ordered Sn0.5Ge0.5S2 [I-4, no. 82]
functional: r2SCAN meta-GGA
volume: 26.5 Å³/atom

Nb5Ge3 [I4/mcm], (411) surface
functional: r2SCAN meta-GGA
surface energy: 2.15 J/m2

SrAl2As2O7 [R32, no. 155]
functional: diffusion Monte Carlo on cohesion (with LDA's fixed nodes)
cohesive energy by diffusion Monte Carlo: 5.41 eV per atom

Sr5Sn3 [I4/mcm, no. 140]
functional: r2SCAN meta-GGA
volume: 38.1 Å³/atom
observed: volume = 36.60 Å³/atom (diffraction)